{"compound": "Pb2SnTiO6", "space_group": "R3m, #160", "system": "under biaxial strain of +1% in the (0001) plane", "method": "DFT-PBE", "cell length a [Å]": 5.800, "c [Å]": 14.12, "density [g/cm3]": 8.202, "nearest-neighbor distance averaged over all atoms [Å]": 2.091, "shortest bond length from O to its first coordination sphere [Å]": 1.921, "longest O bond length in the first coordination shell [Å]": 2.160}
{"compound": "Al4P2AsSb", "space_group": "P-42m, #111", "method": "DFT (LDA)", "K0 [GPa]": 75}
{"compound": "AgCu2Al", "space_group": "R3m, #160", "system": "pressure: 1.5 GPa", "method": "DFT (r2SCAN)", "electronic DOS in a window of about ±0.2 eV centered on the Fermi energy [states/eV per atom]": 0.258}
{"compound": "HfSiS", "space_group": "P4/nmm", "system": "+2% biaxial strain in the (001) plane, other dimensions held", "method": "MACE-MPA-0 (machine-learned potential)", "remark": "without LO-TO splitting", "top zone-centre optical mode [cm-1]": 293}
{"compound": "Li5ClBr4", "space_group": "I4/mmm", "method": "DFT-PBE", "remark": "doubtful", "hole effective mass (harmonic mean over directions) [m₀]": 1.326}
{"compound": "HfN", "space_group": "P63mc, #186", "method": "DFT (LDA)", "heat of formation [eV per atom]": -1.62, "experimental value": "HfN (Fm-3m): formation enthalpy = -373.6 kJ/mol (298 K, Kubaschewski thermochemical tables)"}
{"compound": "CsTeSeO6", "space_group": "Imma, #74", "method": "SevenNet-l3i5 (machine-learned potential)", "K0 [GPa]": 101}
{"compound": "MgSiS3", "space_group": "Cm, #8", "system": "pressure: 1.5 GPa", "method": "HSE06@PBE", "computed lowest direct band-gap energy E_dir [eV]": 2.717}
{"compound": "ordered Cd0.5Hg0.5Te", "space_group": "P3m1, #156", "system": "[11-20] axis strained uniaxially by -0.5%", "method": "DFT-PBEsol", "remark": "without LO-TO splitting", "top zone-centre optical mode [cm-1]": 143}
{"compound": "InGa2AlO6", "space_group": "Cm", "method": "DFT-PBEsol", "remark": "without LO-TO splitting", "top zone-centre optical mode [cm-1]": 728}
{"compound": "cristobalite SiO2", "space_group": "P41212, #92", "system": "under biaxial strain of +3% in the (110) plane", "method": "hybrid DFT (HSE06)", "computed band gap Eg [eV]": 7.48, "experimental value": "unstrained SiO2 (hexagonal, P3121): band gap = 8.9 eV (direct)"}
{"compound": "rock-salt NaH", "system": "+2.4% strain along [001], no Poisson relaxation", "method": "DFT (LDA)", "energy difference ΔE with respect to the unstrained lattice [meV per atom]": 1.256, "uniaxial stress σ (positive in tension) [GPa]": 1.244}